Computed values

Task: estimate the r2SCAN+U result for Mn(AsF6)2 in R-3.
Answer: mean atomic volume 13 Å^3/atom

Task: estimate the r2SCAN+rVV10 result for the bismuth beryllium chloride BiBeCl₅ in C2/m.
Answer: mean atomic volume 28 Å^3/atom

Task: estimate the r²SCAN result for BaBe₂(BO₃)₂ in C2.
Answer: net magnetic moment μ 0.0 μB/atom

Task: estimate the TASK result for the lithium zinc fluoride Li₂ZnF₄ in Imma.
Answer: calculated E_gap 7.7 eV

Task: estimate the r²SCAN result for sodium persulfate (Na₂S₂O₈) in P1̄.
Answer: net magnetic moment μ 0.0 μB/atom

Task: estimate the r²SCAN result for the barium silver nickel oxide Ba₂AgNiO₄ in Cmmm.
Answer: net magnetic moment μ 0.0 μB/atom

Q: What does r2SCAN+rVV10 give for bismuth oxyselenide (Bi₂O₂Se) in C2/m?
A: The mean atomic volume is 20 Å^3/atom.
In experiments on Bi2O2Se (I4/mmm), the volume is 18.49 Å³/atom (diffraction).

Q: What does r2SCAN+U give for the barium calcium titanium oxide BaCaTi₂O₅ in P4/mmm (remark: the magnetic order is undecided)?
A: The maximum atomic magnetic moment μ_max is 0.30 Bohr magnetons, the net magnetization is 0.00 T, the magnitude of the spin polarisation of the Fermi-level density of states is 0.0 % and the energy change from FM to the most stable non-FM ordering is -2.5 meV per magnetic atom.

Q: What does r2SCAN+rVV10 give for Ge₂W₅As₂Te₁₀ in P3m1?
A: The formation energy per atom is -0.1 eV atom⁻¹.

Q: What does HSE give for the silver scandium titanium selenide AgScTi₂Se₆ in P3̄1m?
A: The calculated E_gap is 0.5 eV.

Q: What does r²SCAN give for Na4WO5 in I4/m (no spin)?
A: The crystal density is 4.85 g cm⁻³ and the cohesive energy (E_coh) is 4.73 eV atom⁻¹.

Task: estimate the r²SCAN result for the potassium technetium oxide KTcO₃ in Pm3̄m.
Answer: crystal density 5.23 g cm⁻³, energy above the convex hull of competing phases -1 meV/atom, cohesive energy (E_coh) 4.93 eV atom⁻¹ and Fermi-level density of states 0.28 per eV per atom